First-principles data

PET-OMAD-S (machine-learned potential) predicts that ordered NbAs0.5P0.5 (Imm2, no. 44) (remark: without LO-TO splitting) has a top zone-centre optical mode of 361 cm⁻¹.

PBEsol predicts that SiMoO5 (Amm2, no. 38) (remark: without LO-TO splitting) has a top zone-centre optical mode of 897 cm⁻¹.

Experiment gives KNbO3 (orthorhombic perovskite, Amm2) a highest zone-centre phonon of 602 cm⁻¹ (ceramic, 300 K, Raman scattering). PBEsol gives KNbO3 (P4mm, no. 99) (remark: without LO-TO splitting) a top zone-centre optical mode of 583 cm⁻¹.

PBEsol gives AlAg (Pm-3m, no. 221) (remark: without LO-TO splitting) a top zone-centre optical mode of 188 cm⁻¹.

MACE-MPA-0 (machine-learned potential) predicts that Zr2CP (P4/mmm, no. 123) (remark: without LO-TO splitting) has a top zone-centre optical mode of 374 cm⁻¹.

MACE-MPA-0 (machine-learned potential) predicts that Pb2Si3C3Sn2 (R3m, no. 160) (remark: without LO-TO splitting) has a top zone-centre optical mode of 671 cm⁻¹.

WC gives SnPF (P-6m2) (remark: without LO-TO splitting) a top zone-centre optical mode of 290 cm⁻¹.

In the lab, unstrained CsBr (Pm-3m) shows a highest zone-centre phonon of 76.39 cm⁻¹ (measured phonon dispersion). PBEsol gives CsCl-type CsBr (Pm-3m, no. 221) (at the lattice parameters of CsCl) (remark: without LO-TO splitting) a top zone-centre optical mode of 97 cm⁻¹.

EAM (force field) predicts that Ta2CoCu (P4/mmm, no. 123) (remark: doubtful: it relaxed to a cell whose proportions differ from the given one's by over 8%; without LO-TO splitting) has a top zone-centre optical mode of 250 cm⁻¹.

Tersoff (force field) gives GeSi2 (P-3m1, no. 164) (+2.4% strain applied along the [1-100] axis) (remark: without LO-TO splitting) a top zone-centre optical mode of 514 cm⁻¹.

PBE+D3(BJ) gives CaMg2Bi2 (P-3m1, no. 164) (under biaxial strain of +1% in the (0001) plane, other dimensions fixed) (remark: without LO-TO splitting) a top zone-centre optical mode of 236 cm⁻¹.

CHGNet 0.3.0 (machine-learned potential) predicts that ordered In0.5Ga0.5Te (R-3m, no. 166) (remark: without LO-TO splitting) has a top zone-centre optical mode of 92 cm⁻¹.